Within rev-vdW-DF2, MnMoTe$_4$ in P$\bar{3}$m1, trigonal is found to have a mean atomic volume of 25 Å³/atom.

Within r2SCAN+SOC, Au$_2$Ga$_2$Sr in P4/nmm, tetragonal (under 2 GPa) is found to have a DOS near E$_F$ (about ±0.2 eV) of 0.402 states/eV per atom.

Within DFT (PBEsol), LiCrTe2 in P-3m1 (spins 120° spiral) is found to have a highest spin moment of any atom of 3.021 μB and a total energy with respect to the solution started from parallel spins of -2.428 meV per Cr atom. As measured, LiCrTe2 (P-3m1) has an ordered moment of 3.09 μB (for Cr, 1.8 K, neutron powder diffraction).

O$_4$PtSn in Cmmm, orthorhombic (-1.5% isotropic strain within the (100) plane) was studied in DFT (PBEsol), where its mean atomic volume equals 11 Å³/atom.

Hg$_2$SSn$_2$Te$_3$ in Pmmm, orthorhombic was studied in PBEsol+SOC, where its DOS near E$_F$ (about ±0.2 eV) equals 0.383 states/eV per atom.

Within DFT (PBEsol), NbCu3 in Pm-3m (on the lattice of NbRu3) is found to have an average v$_F$ of 2.035 10⁵ m/s and a spin polarization near the Fermi level of -5.78 %.

Within r2SCAN meta-GGA, AsMg$_2$Na$_2$P in P$\bar{4}$m2, tetragonal is found to have a mean atomic volume of 22 Å³/atom.

Within SevenNet-0 (machine-learned potential), TaNbPt14 in P-1 is found to have an arithmetic mean of the Voigt and Reuss shear moduli of 44.22 GPa, a Hill-averaged Young's modulus of 124.8 GPa, a Poisson's ratio (Hill) of 0.412, a longitudinal sound velocity v$_l$ (polycrystalline) of 3.874 km/s, a speed of sound (shear waves, polycrystal) of 1.501 km/s and a θ$_D$ from elastic constants of 201.5 K.

Within vdW-DF-cx, Cu2Ge2SSe3 in Cmmm (remark: doubtful: it includes the strain energy of another functional's geometry) is found to have a formation energy of -0.1 eV per atom.

Si$_4$Zr$_5$ in R$\bar{3}$m, rhombohedral was studied in PET-OMAD-S (machine-learned potential), where its mean atomic volume equals 20 Å³/atom.

Within PET-MAD-S 1.6 (machine-learned potential), RbIBr6 in R-3m is found to have a formation energy of -0.7 eV per atom.

Within r2SCAN meta-GGA, CaHMgP in R$\bar{3}$m, rhombohedral (+1% isotropic strain within the (0001) plane) is found to have a theoretical smallest valence-to-conduction band gap at the same k-point of 2.662 eV.

Within r2SCAN+D3(BJ), C$_{12}$H$_{12}$N$_2$Te$_2$ in P$\bar{1}$, triclinic (-1.5% uniaxial strain parallel to [001]) is found to have a mean atomic volume of 11 Å³/atom. As measured, unstrained C12H12N2Te2 (P-1) has a volume of 11.63 Å³/atom (93 K, diffraction).

Within SCAN, AlGaN2 in P3m1 (+1.2% uniaxial strain along [0001]) is found to have a harmonic mean of the directional hole effective masses of 0.605 m_e, a ΔE vs. the undeformed cell of 1.714 meV atom⁻¹ and a uniaxial stress σ (positive in tension) of 4.425 GPa.

Al$_5$CuFeLa in Imm2, orthorhombic (strained +4.5% in shear between [001] and [010]) was studied in optB88-vdW, where its DOS near E$_F$ (about ±0.2 eV) equals 0.524 states/eV per atom, its ΔE vs. the undeformed cell equals 5.402 meV atom⁻¹ and its tangential stress equals 2.150 GPa.

CoCsH$_6$Zn in P312, trigonal was studied in DFT-LDA, where its formation energy equals -0.3 eV per atom.

Within r2SCAN meta-GGA, Al$_6$STe$_2$ in C2/m, monoclinic (remark: doubtful: it includes the strain energy of another functional's geometry) is found to have a formation energy of 0.0 eV per atom.

Within DFT (PBEsol), NbRu$_3$Ta in Cmmm, orthorhombic is found to have a formation energy of -0.1 eV per atom.

C7H9NO2S in P1 was studied in HISS (remark: doubtful), where its m$_e$* equals 2.08 m_e.

Within DFT-LDA, Li2AuTaSe2S2 in Fmm2 is found to have a harmonic mean of the directional hole effective masses of 1.096 m_e.

Within DFT-LDA, Heusler Co$_2$GaTi is found to have a DOS near E$_F$ (about ±0.2 eV) of 1.051 states/eV per atom, an average v$_F$ of 2.068 10⁵ m/s and a highest spin moment of any atom of 0.000 μB.

Within SevenNet-l3i5+D3(BJ) (machine-learned potential), CaO$_3$Sb in R$\bar{3}$, rhombohedral (remark: without LO-TO splitting) is found to have a maximum zone-center phonon frequency (no LO-TO splitting) of 633 cm-1.

Hf$_2$IrMn$_3$Ti$_2$ in Pmmm, orthorhombic (+1.6% biaxial strain parallel to (100), zero out-of-plane strain) was studied in DFT (PBEsol), where its average nearest-neighbor distance equals 2.659 angstrom, its distance from manganese to the closest atom in its first coordination shell equals 2.619 angstrom and its maximum first-shell bond length around manganese equals 2.694 angstrom.

Within r2SCAN meta-GGA, YCuCoGe2 in I-4m2 (remark: doubtful: it includes the strain energy of another functional's geometry) is found to have a formation energy of -0.5 eV per atom.

NbPtS$_6$Sn in P3m1, trigonal was studied in HSE06 hybrid DFT, where its theoretical electronic band gap equals 0.0 eV.

O$_7$P$_2$Si in P6$_3$/m, hexagonal (+2% isotropic strain within the (0001) plane) was studied in DFT (PBEsol), where its ΔE vs. the undeformed cell equals 3.353 meV atom⁻¹ and its mean biaxial stress (tension positive) equals 2.745 GPa.

Within SevenNet-0 (machine-learned potential), AgIn$_3$NiRh in Amm2, orthorhombic (-1% isotropic strain within the (001) plane) is found to have a mean atomic volume of 17 Å³/atom.

OZr$_2$ in P$\bar{3}$m1, trigonal was studied in vdW-DF-cx, where its c$_{13}$ equals 117.4 GPa, its c$_{33}$ equals 293.1 GPa, its c$_{44}$ equals 92.02 GPa, its Poisson's ratio (Hill) equals 0.277, its longitudinal sound velocity v$_l$ (polycrystalline) equals 6.518 km/s and its speed of sound (shear waves, polycrystal) equals 3.622 km/s.

Within r2SCAN meta-GGA, beta-CNb$_2$ in P$\bar{3}$1m, trigonal (-2% uniaxial strain parallel to [11$\bar{2}$0]) is found to have a c lattice constant of 4.972 angstrom, a ρ$_{calc}$ of 7.866 g/cm^3, an average nearest-neighbor distance of 2.168 angstrom, a distance from niobium to the closest atom in its first coordination shell of 2.163 angstrom, a maximum first-shell bond length around niobium of 2.215 angstrom and an average transverse strain of 0.614 %. As measured, unstrained CNb2 (Fe2N type, P63/mmc) has a density of 7800 kg/m³. As measured, unstrained CNb2 (hexagonal, P-31m) has a = 5.417, c = 4.972 Å.

Zr3Co3Zn2Hg in Amm2 was studied in r2SCAN meta-GGA, where its DOS near E$_F$ (about ±0.4 eV) equals 0.699 states/eV per atom, its spin polarization near the Fermi level equals -10.45 % and its highest spin moment of any atom equals 1.607 μB.

Y4Au4SiGe3 in Cm (-1.2% biaxial strain in the (010) plane) was studied in r2SCAN meta-GGA, where its lattice parameter a equals 16.62 angstrom, its cell length b equals 4.429 angstrom, its c lattice constant equals 7.506 angstrom, its ρ$_{calc}$ equals 9.361 g/cm^3, its average nearest-neighbor distance equals 2.694 angstrom and its distance from silicon to the closest atom in its first coordination shell equals 2.509 angstrom.

Cr$_3$Pt$_{13}$ in Amm2, orthorhombic was studied in PBEsol+DMFT (remark: not the ground state), where its largest local d moment surviving at long times in the paramagnet equals 3.120 μB and its largest instantaneous d-shell magnetic moment equals 3.464 μB.